Crystal; Symmetry; Case; Method; Remark; Result; measured
hcp technetium; -; (0001)-oriented surface, 8.8-Å-thick slab; PBEsol; -; density of states within about 0.2 eV of the Fermi level 0.702 states/eV per atom; -
CuAl; No. 123; Co-for-Cu substitution (Co(Cu)), +1.5% (001) epitaxial strain, dopant fraction 1/16; PET-OMat-S (machine-learned potential); -; substitution energy -1.15 eV; -
cuprite-type silver(I) oxide; -; neutral vacancy on the Ag sublattice (V(Ag)), 48-atom simulation cell, O-rich chemical potentials; MACE-MPA-0 (machine-learned potential); -; formation energy 0.03 eV; -
NbAs2 (niobium diarsenide); No. 12; (100)-oriented surface, 8.1-Å-thick slab; LDA; -; surface energy 1.73 J/m²; -
PdSe (palladium(II) selenide); No. 194; (11-20)-oriented surface, 3.9-Å-thick slab; PBEsol; doubtful: it includes the strain energy of another functional's geometry; surface energy 0.52 J/m²; -
Be2RbBO3F2; No. 155; neutral vacancy on the B sublattice (V(B)), 36-atom supercell, referenced to the pure elements; SevenNet-0+D3(BJ) (machine-learned potential); -; formation energy 10.95 eV; -
GaInNAs; No. 156; -; PBEsol; -; volume 18.9 Å³ per atom; -
Cd3Pd; No. 221; Pt-for-Pd substitution (Pt(Pd)), substitution level 1/8; WC; -; density of states within about 0.4 eV of the Fermi level 0.323 states/eV per atom; -
Te; Pm-3m; (111) surface, 14.5 Å film; LDA; doubtful; density of states within about 0.2 eV of the Fermi level 0.518 states/eV per atom; -
cubic diamond (carbon); -; (111)-oriented surface, H-terminated 6.2 Å slab; LDA; -; ionization potential 4.06 eV; -
Al2Ga4InSb7; No. 8; neutral In-on-Ga antisite (In(Ga)) (site 4 of 4), simulation box of 42 atoms; PBEsol; -; "mean outward shift of the defect site's first shell of neighbours 0.128 Å; largest shift of a host atom 0.145 Å"; -
CuPt-ordered In2PAs; R3m; neutral In vacancy (next to 1 As and 3 P), 28-atom cell, from the pure elements; PBE; -; formation energy 3.96 eV; -
Ni2Pt3Co; No. 123; (110)-oriented surface, 5.7-Å-thick slab; LDA; -; "density of states within about 0.2 eV of the Fermi level 1.713 states/eV per atom; spin polarisation near the Fermi level -32.43 %; largest spin moment on one atom 1.929 μB"; -
NbHf2TiO8; No. 12; neutral vacancy on the O sublattice (V(O)) (next to 1 Hf, 1 Nb and 1 Ti), 36-atom supercell, referenced to the pure elements; SevenNet-l3i5 (machine-learned potential); -; formation energy 5.66 eV; -
Zn2CaAsSb; No. 156; -; r²SCAN; -; density of states within about 0.2 eV of the Fermi level 0.012 states/eV per atom; -
CsI3 (cesium triiodide); No. 62; (001)-oriented surface, 5.2-Å-thick slab; HSE06; -; calculated band gap 3.01 eV; bulk CsI3 (Pnma): band gap = 1.79 eV (single crystal)
hexagonal close-packed rhodium metal; -; -; r²SCAN; -; "density of states within about 0.2 eV of the Fermi level 1.568 states/eV per atom; mean Fermi velocity 4.268 10⁵ m/s"; -
TiAl; P-3m1; (10-10) surface, 10.2 Å film; PET-OMat-S (machine-learned potential); -; surface energy 1.38 J/m²; -
MnB2; P6/mmm; neutral B vacancy, 24-atom cell, B-rich; PBE; doubtful: it includes the strain energy of another functional's geometry; formation energy 0.50 eV; -
SnTaSe4; No. 10; ultrathin sheet, thickness of 2 layers; vdW-DF-C09; -; work function 5.51 eV; -
LiBr (lithium bromide); No. 139; neutral vacancy on the Br sublattice (V(Br)), 32-atom supercell at +2% (001) epitaxial strain; PBE; -; "net spin moment of the cell 1 μB; largest spin moment on one atom 0.014 μB"; -
ordered MgI1.25Br0.75; No. 8; ultrathin sheet, thickness of 2 layers; LDA; -; ionization potential 6.74 eV; -
Ag2PdSn; Pmmn; (100) surface, 7.0 Å film; LDA; -; work function 4.90 eV; -
layered hexagonal aluminum nitride; -; -; SCAN; -; "calculated widest gap near the Fermi level 3.816 eV; calculated gap between filled and empty levels 3.816 eV"; AlN (2H, P63mc): band gap = 6.2 eV (300 K)